Simulation summary

Formula & Symmetry & Method & Volume [Å³ per atom] & experiment \\
\hline
CMn7 & R-3, #148 & r²SCAN & 12.9 & - \\
magnesium selenite & P-1, #2 & r²SCAN+rVV10 & 11.8 & - \\
Ni2NbSi & Pmn21 & r²SCAN & 12.6 & - \\
GaMoTe2 & C2/m, #12 & r²SCAN+rVV10 & 32.6 & - \\
fergusonite LaNbO4 & C2/c & r²SCANh & 13.9 & volume = 13.95 Å³/atom (diffraction) \\
MnFeGe2 & Pmm2 & r²SCAN & 14.8 & - \\
TiGaSn & P4/mmm & r²SCAN & 20.3 & - \\
GaS3Sb & Pnma, #62 & optB86b-vdW & 22.6 & - \\
Sr7CoRh2 & Cmc21 & r²SCAN & 35.4 & - \\
Hg2ZnO3 & Cc & r²SCAN+rVV10 & 14.8 & - \\
Cu3FeGa4O9 & P-6m2, #187 & r²SCAN+U & 11.0 & - \\
BCW & Pnma, #62 & r²SCAN & 9.4 & - \\
Mo2Se5 & P1, #1 & r²SCAN+rVV10 & 21.9 & - \\
Ti3CoC4 & Cmmm & r²SCAN & 9.6 & - \\
SrCaRuH6 & F-43m & r²SCANh & 11.2 & - \\
CoNdSb2 & P4/nmm, #129 & r²SCAN & 23.7 & - \\